{"compound": "HfSn2S2Se4", "space_group": "Cm", "method": "HSE06+D3(BJ)", "calculated VBM–CBM gap [eV]": 0.91}
{"compound": "Pb5Se2Te3", "space_group": "C2/m", "system": "In substituting for Pb (next to 6 Se), 1 in 15", "method": "BEEF-vdW", "remark": "doubtful: it includes the strain energy of another functional's geometry", "substitution energy E_sub [eV]": 0.70}
{"compound": "(112̄0) rhombohedral Zr₂Mo₂C₃ surface", "space_group": "No. 160", "system": "t_film = 7.9 Å", "method": "HSE06", "WF [eV]": 3.32}
{"compound": "Ca₄ZrPd₅", "system": "(110) thin film, slab thickness ca. 10 Å, Miller indices {110} in the underlying cubic lattice, Cd substitution at the outermost Ca positions", "method": "HSE06", "WF [eV]": 3.98}
{"compound": "CoPt2Ni4", "space_group": "R3m", "system": "(11-20) surface, 6.5 Å film", "method": "BEEF-vdW", "D(E) averaged from about 0.2 eV below to about 0.2 eV above EF [states/eV per atom]": 1.483, "spin polarization P close to the Fermi level [%]": -73.26, "largest local magnetic moment (spin contribution) [μ_B]": 1.968}
{"compound": "Y2CN2O2", "space_group": "P-3m1", "system": "(11-20) surface, 9.2 Å film", "method": "MACE-MPA-0 (machine-learned potential)", "specific surface energy [J m-2]": 1.01}
{"compound": "tetragonal TaCu₂Al", "space_group": "No. 99", "method": "HISS", "calculated VBM–CBM gap [eV]": 0.00}
{"compound": "Si6Ge5Sn", "space_group": "Pm", "system": "B substituting for Si (site 4 of 6), 1 in 24", "method": "HSE06", "substitution energy E_sub [eV]": 1.09}
{"compound": "AlAs", "method": "r2SCAN", "lattice parameter a [Å]": 5.677, "density [g/cc]": 3.700, "average nearest-neighbor distance [Å]": 2.458, "minimum interatomic distance [Å]": 2.458, "lab value": "a = 5.66 Å (zincblende, 291 K), density 3.76 g/cm³ (zincblende)"}
{"compound": "VRuCoGa", "space_group": "F-43m", "method": "HSE06", "magnetic moment [μ_B/atom]": 0.25, "lab value": "VRuCoGa (alloy, Pm-3m): saturation moment per atom 0.21 μB (5 K, VSM magnetisation isotherm up to 40 kOe)"}
{"compound": "MgHfTi2C", "space_group": "P4/mmm", "system": "neutral Ti vacancy, 30-atom cell", "method": "r2SCAN", "D(E) averaged from about 0.4 eV below to about 0.4 eV above EF [states/eV per atom]": 0.614}
{"compound": "orthorhombic Ca₂Zn₂PS₂Cl", "space_group": "No. 44", "method": "PBEsol", "calculated VBM–CBM gap [eV]": 0.63}
{"compound": "Au4In4Te7Se", "space_group": "Cm", "method": "PBEsol", "formation energy per atom [eV/atom]": -0.18}
{"compound": "orthorhombic Cu₂ZnSiSe₄", "system": "copper-site germanium, 1-in-8 replacement", "method": "HSE06", "remark": "doubtful: the run may have ended in a false, metastable or unconverged electronic or spin state", "calculated largest spacing between adjacent energy levels near the Fermi level [eV]": 1.185, "calculated occupied-unoccupied gap [eV]": 0.000, "total spin magnetic moment of the cell [μ_B]": 0.000, "largest local magnetic moment (spin contribution) [μ_B]": 0.000, "lab value": "undoped Cu2ZnSiSe4 (orthorhombic, wurtzite-derived, Pmn21): band gap 2.2 eV"}
{"compound": "rhombohedral HfZn₃Al₃", "space_group": "No. 166", "method": "PBEsol", "bulk modulus B0 [GPa]": 89}
{"compound": "orthorhombic BaSe₃", "space_group": "No. 18", "system": "selenium-site phosphorus (site 2 of 3), 1-in-24 replacement", "method": "MS-PBEl", "remark": "doubtful: it includes the strain energy of another functional's geometry", "substitution energy E_sub [eV]": 1.64}
{"compound": "2H-NbSe2", "space_group": "P63/mmc", "system": "Fe substituting for Nb, 1 in 8", "method": "rVV10", "D(E) averaged from about 0.4 eV below to about 0.4 eV above EF [states/eV per atom]": 0.514, "total spin magnetic moment of the cell [μ_B]": 2.606, "largest local magnetic moment (spin contribution) [μ_B]": 0.329}
{"compound": "triclinic MgAu₈Al₂", "space_group": "No. 2", "method": "PBEsol", "D(E) averaged from about 0.4 eV below to about 0.4 eV above EF [states/eV per atom]": 0.235}
{"compound": "rhombohedral SrLaTeSe", "space_group": "No. 160", "system": "neutral selenium vacancy, periodic cell with 28 atoms", "method": "PBEsol", "D(E) averaged from about 0.4 eV below to about 0.4 eV above EF [states/eV per atom]": 0.519}
{"compound": "(110) cubic TiPdZnAl surface", "space_group": "No. 216", "system": "t_film = 10.9 Å", "method": "optB86b-vdW", "D(E) averaged from about 0.2 eV below to about 0.2 eV above EF [states/eV per atom]": 0.412}
{"compound": "honeycomb Li₂IrO₃", "system": "iridium-site bismuth, 1-in-6 replacement", "method": "r2SCAN", "remark": "doubtful", "substitution energy E_sub [eV]": 0.02}
{"compound": "(110) FeB-type TiSi surface", "system": "t_film = 9.5 Å", "method": "r2SCAN", "D(E) averaged from about 0.2 eV below to about 0.2 eV above EF [states/eV per atom]": 0.496}
{"compound": "monoclinic ordered In₀.₅Al₀.₅Cl₃", "space_group": "No. 5", "system": "2D slab, number of layers: 2", "method": "HSE06+D3", "cleavage energy [J m-2]": 0.14}
{"compound": "Na2CrF4", "space_group": "P21/c", "system": "(010) surface, 9.4 Å film", "method": "vdW-DF-C09", "largest local magnetic moment (spin contribution) [μ_B]": 3.678}
{"compound": "rhombohedral PtTe", "space_group": "No. 166", "system": "platinum-site aluminum, 1-in-14 replacement", "method": "rVV10", "substitution energy E_sub [eV]": 0.27}
{"compound": "trigonal LaGeI", "space_group": "No. 164", "system": "2D slab, 1L nanosheet", "method": "SCAN+rVV10", "remark": "doubtful", "WF [eV]": 4.20}
{"compound": "CuZn2Al", "space_group": "Pmmn", "system": "(100) surface, 6.4 Å film", "method": "HISS", "remark": "doubtful: it includes the strain energy of another functional's geometry", "specific surface energy [J m-2]": 0.75}
{"compound": "(101) tetragonal Ag₂TeI₄ surface", "space_group": "No. 87", "system": "t_film = 11.0 Å", "method": "HSE06", "calculated VBM–CBM gap [eV]": 2.46}
{"compound": "ordered GeSe₀.₂₅S₀.₂₅Te₀.₅", "system": "2D slab", "method": "rMS-RPBEl", "remark": "doubtful: it includes the strain energy of another functional's geometry", "formation energy per atom [eV/atom]": -0.06}
{"compound": "tetragonal UNI", "space_group": "No. 129", "system": "2D slab, number of layers: 2", "method": "LDA+U", "electron affinity (EA) [eV]": 4.03}
{"compound": "Ti4N5", "space_group": "I4/m", "system": "W substituting for Ti, 1 in 16", "method": "r²SCAN+SOC", "remark": "doubtful: it includes the strain energy of another functional's geometry", "substitution energy E_sub [eV]": 2.66}
{"compound": "orthorhombic Ti₂NbVO₈", "space_group": "No. 71", "method": "HSE06", "calculated occupied-unoccupied gap [eV]": 2.097, "largest local magnetic moment (spin contribution) [μ_B]": 1.620}